Computed values

[r2SCAN meta-GGA] wurtzite gallium(III) arsenide (No. 186): atomic volume = 23 Å3/atom; vs experimental value: GaAs (F-43m): volume = 22.59 Å³/atom (diffraction)
[PBE+D3(BJ)] Bi2Sb2SeSTe4 (Cm): atomic volume = 30 Å3/atom
[DFT (PBEsol)] Cs2Pb2BrCl5 (I4/mmm): atomic volume = 36 Å3/atom
[PET-MAD-S 1.6 (machine-learned potential)] ordered Rb0.5K0.5AlF4 (No. 65): atomic volume = 13 Å3/atom